Simulation summary

[r²SCAN] rhombohedral FeLaO₃: volume per atom = 12.2 A^3/atom; vs measured: FeLaO3 (Pnma): volume 12.10 Å³/atom (50 K, diffraction)
[r²SCAN] NbTaCu₆Se₈ (No. 216), arsenic dopant on a selenium site (next to 3 Cu and 1 Nb), As doping level: 12.5%: lattice constant a = 11.32 Å, average bond length at the dopant site (4 nearest neighbors) = 2.433 Å, relative change in volume per atom = -0.174 %
[MS-B86bl] Ga₂Pt₂Ba, (100) slab, thickness ≈ 9 Å, Sn substituted for the outermost Ga: mean density of states in a window of roughly ±0.2 eV centred on EF = 0.569 states/eV per atom
[r²SCAN] Zr3Al2O (P4132), S substituting for O, 1 in 4 (remark: doubtful): substitution energy E_sub = 2.50 eV
[HISS] CdMgSSe (No. 8), (0 1 0) surface plane, thickness t = 6.3 Å (remark: doubtful: it includes the strain energy of another functional's geometry): surface energy per unit area = 0.48 J/m^2
[CHGNet 0.3.0+D3(BJ) (machine-learned potential)] ZnBeS₂ (No. 8): volume per atom = 16.7 A^3/atom
[HSEsol] KCs₂I₃, (11-20) slab, roughly 10 Å in thickness, a {110} face of the cubic parent, outermost cesium substituted with thallium: computed band gap Eg = 3.89 eV
[r²SCAN] InCuAg₄ (No. 38), (0 1 0) surface plane, thickness t = 4.4 Å: mean density of states in a window of roughly ±0.2 eV centred on EF = 0.423 states/eV per atom
[LDA] HgCu₂SiSe₂Te₂ (No. 42), (1 1 0) surface plane, thickness t = 14.8 Å: workfunction = 5.26 eV
[GGA-PBEsol] Al₃InAs₄ (No. 24), neutral arsenic monovacancy (next to 4 Al), calculated in a cell of 32 atoms: computed largest spacing between adjacent energy levels near the Fermi level = 0.215 eV, computed electronic gap between occupied and empty levels = 0.000 eV
[r2SCAN+rVV10] Mg₃BN₃ (No. 123), indium dopant on a boron site, 1 in every 8 substituted: substitution energy E_sub = 5.26 eV
[r2SCAN+SOC] PdRu₂Hf₃ (No. 123), (1 0 1) surface plane, thickness t = 12.1 Å (remark: doubtful: it includes the strain energy of another functional's geometry): surface energy per unit area = 2.40 J/m^2